First-principles data

According to PBEsol, LuO₈ScTa₂ (space group P2) (-2.25% biaxial strain in (001), no Poisson relaxation) has an electron effective mass of 1.21 m₀. At the PET-MAD-S 1.6 (machine-learned potential) level, ordered Ta₀.₅Nb₀.₅As₀.₅P₀.₅ (space group Imm2) (uniaxial [100] strain of +3%, laterally clamped) shows an energy relative to the unstrained structure of 12.96 meV atom⁻¹ and a σ (uniaxial, tension positive) of 8.161 GPa. At the PBEsol level, ordered Al₀.₇₅Ga₀.₂₅As (space group P-43m) ((111) biaxial strain, ε = -1.5%) shows a V/N of 22.4 A^3/atom. At the rev-vdW-DF2 level, 1T-PtTe₂ shows a density of states within about 0.2 eV of the Fermi energy of 0.440 states/eV per atom, an orientationally averaged unscreened plasma frequency of 4.576 eV, an in-plane Drude plasma frequency of 4.706 eV, a Drude plasma frequency for light polarized along c of 4.305 eV, a mean ρ0 × λ over crystal directions of 16.82 10⁻¹⁶ Ω m² and a basal-plane resistivity scaling figure of merit (ρ0λ) of 16.49 10⁻¹⁶ Ω m². When PtTe2 (P-3m1) is measured, the plasma energy is 3.43 eV (in the basal plane, 10 K, Drude-Lorentz fit to infrared conductivity). According to PBE, AlGaInN₃ (space group Cm) ((010) biaxial strain, ε = +2.4%) has a calculated VBM–CBM gap of 0.81 eV. At the PBEsol level, ordered Ti₀.₅Zr₀.₅ (space group Pmmn) shows a calculated density of 5.874 g cm⁻³, an average nearest-neighbor distance ⟨dNN⟩ of 2.984 Å, an a-axis length of 3.051 Å, a lattice parameter b of 4.878 Å, a c-axis lattice parameter of 5.285 Å and an average Zr-site bond length (12 nearest neighbors) of 3.038 Å. According to SevenNet-0 (machine-learned potential), HfO₆Pb₂Sn (space group I4mm) has a V/N of 14.3 A^3/atom. At the GW (G₀W₀@PBE) level, ordered AlP₀.₂₅Sb₀.₇₅ (space group P-4m2) ([001], [110] shear strain component = +3%) shows a calculated minimum direct band gap of 1.296 eV. According to PET-OMAD-S (machine-learned potential), ordered Ga₀.₅In₀.₅As₀.₅Sb₀.₅ (space group C2/m) (under 4 GPa pressure) has a V/N of 21.3 A^3/atom. According to PBEsol, InBSBr4 (space group F-43m) has a formation energy of -0.01 eV atom⁻¹. At the PBEsol level, CVW (space group Pmn2₁) (uniaxial strain ε = +0.8% along [100]) shows a density of states within about 0.2 eV of the Fermi energy of 0.514 states/eV per atom, an energy relative to the unstrained structure of 0.934 meV atom⁻¹ and a σ (uniaxial, tension positive) of 3.415 GPa. According to PBEsol, Au5AgSn2 (space group Amm2) (at 5 GPa) has a density of states within about 0.2 eV of the Fermi energy of 0.330 states/eV per atom. At the LDA level, C₃Hf₂Pb₃Sn₂ (space group R3m) (under 6 GPa pressure) shows a V/N of 19.2 A^3/atom. According to PET-MAD-S 1.6 (machine-learned potential), an ultrathin sheet of ordered Hf₀.₅Zr₀.₅O₂ (uniaxial ΔL/L0 = -1% along the in-plane direction orthogonal to a shortest lattice vector) (remark: without LO-TO splitting) has a maximum zone-center phonon frequency (no LO-TO splitting) of 661 1/cm. At the PBEsol level, GaAlP2 (space group P3m1) shows an ε(0) of 11.6. According to PBE, WRu (space group Imma) has a density of states within about 0.4 eV of the Fermi energy of 0.875 states/eV per atom and an energy per atom referenced to the R-3m atomic arrangement of -48.99 meV atom⁻¹.